DFT results

Within r2SCAN, rhombohedral SrCaBiSbO₆ (R3) is found to have a V/N of 14.4 Å^3/atom.
rhombohedral VSiO₂ (R3̄m) was studied in LDA+U, where its V/N equals 9.4 Å^3/atom.
Within SevenNet-l3i5 (machine-learned potential), cubic TiIrCoAl (F4̄3m) (at a pressure of 8 GPa) is found to have a V/N of 13.2 Å^3/atom.
V3Cu2 (I4/mmm) (at 3 GPa) was studied in vdW-DF3-opt1, where its V/N equals 12.2 Å^3/atom.
Within MACE-MPA-0 (machine-learned potential), trigonal Cd₃Mn₃Se₄Te₂ (P3m1) (remark: not the ground state) is found to have a V/N of 30.4 Å^3/atom.
Within SevenNet-l3i5 (machine-learned potential), rhombohedral CaMnF₆ (R3̄) (biaxially strained by +1% in the (0001) plane) is found to have a V/N of 16.9 Å^3/atom.
tetragonal SnFCl (P4/nmm) was studied in r2SCAN, where its V/N equals 19.7 Å^3/atom. Experimentally, SnFCl (Pnma) has a volume of 22.59 Å³/atom (diffraction).
Within MS0, cubic LiMoOsAl (F4̄3m) (biaxially strained by +1.2% in the (001) plane) is found to have a V/N of 13.7 Å^3/atom.
Within MACE-MPA-0 (machine-learned potential), AlB2N3 (I-4m2) (at 4.5 GPa) is found to have a V/N of 7.3 Å^3/atom.
Within HSE06, hexagonal ZrRh₂ (P6₃/mmc) is found to have a V/N of 15.8 Å^3/atom.
Within PBEsol, rhombohedral Sc₂PbSnO₆ (R3) (biaxially strained by +1% in the (0001) plane) is found to have a V/N of 13.1 Å^3/atom.
orthorhombic ordered Ba₂Zn₀.₅Cd₀.₅ (Cmmm) (biaxially strained by -3% in the (001) plane) was studied in r2SCAN+SOC, where its V/N equals 43.7 Å^3/atom.
tetragonal YPdZnGe₂ (I4̄m2) was studied in HSE06, where its V/N equals 18.0 Å^3/atom.
Within r2SCAN, Heusler HfCu2Al (Fm-3m) is found to have a V/N of 14.6 Å^3/atom.
orthorhombic Ba₂Au₃Ga (Pmm2) was studied in OFR2, where its V/N equals 27.1 Å^3/atom.
orthorhombic Pb₂AlTaO₆ (Pmm2) was studied in PBEsol, where its V/N equals 12.2 Å^3/atom.
Within BEEF-vdW, trigonal Ti₂S₂SeTe (P3m1) is found to have a V/N of 23.3 Å^3/atom.
Within optPBE-vdW, BaPdAs2 (Cmcm) is found to have a V/N of 24.4 Å^3/atom.
Within SevenNet-l3i5+D3(BJ) (machine-learned potential), rhombohedral ordered GaTe₀.₅Se₀.₅ (R3m) (biaxially strained by +3% in the (0001) plane) is found to have a V/N of 28.6 Å^3/atom.
cubic Ca₆ZrSe₈ (Fm3̄m) was studied in LDA, where its V/N equals 25.4 Å^3/atom.
Within PET-MAD-S 1.6+D3(BJ) (machine-learned potential), monoclinic Ba₂Ag₅BiSe₆ (C2/m) is found to have a V/N of 25.6 Å^3/atom.
Within r2SCAN, TaSi2 (Cmcm) is found to have a V/N of 14.9 Å^3/atom. Experimentally, TaSi2 (P6422) has a volume of 14.47 Å³/atom (diffraction).
delafossite AgInO2 (R-3m) (+1% uniaxial strain along [11-20]) was studied in MACE-MPA-0 (machine-learned potential), where its V/N equals 15.7 Å^3/atom. Experimentally, unstrained AgInO2 (R-3m) has a volume of 14.63 Å³/atom (diffraction).
tetragonal Pd₂Ge (P4/nmm) was studied in r2SCAN+SOC, where its V/N equals 15.5 Å^3/atom.
Within PET-OMat-S (machine-learned potential), orthorhombic Sc₂SnTe₄ (Cmmm) is found to have a V/N of 30.0 Å^3/atom.
Within PBEsol, orthorhombic Hf₂TiAlC₄ (Pmmm) is found to have a V/N of 11.2 Å^3/atom.
Within vdW-DF-cx, cubic TiIrBi (F4̄3m) (at a pressure of 2 GPa) is found to have a V/N of 20.1 Å^3/atom.
Within rev-vdW-DF2, hexagonal Ca₃SeC₃ (P6̄m2) is found to have a V/N of 19.0 Å^3/atom.
trigonal Rh₃Ag₂Sb (P3̄m1) (biaxially strained by -2.4% in the (0001) plane) was studied in PET-OMAD-S (machine-learned potential), where its V/N equals 15.0 Å^3/atom.
tetragonal MgPbP₂ (I4̄2d) was studied in vdW-DF-cx, where its V/N equals 27.1 Å^3/atom.
Within BEEF-vdW, CsRb3Pt2H4 (Amm2) is found to have a V/N of 26.0 Å^3/atom.
Within SevenNet-l3i5 (machine-learned potential), orthorhombic YMoN₃ (Cmcm) is found to have a V/N of 13.7 Å^3/atom.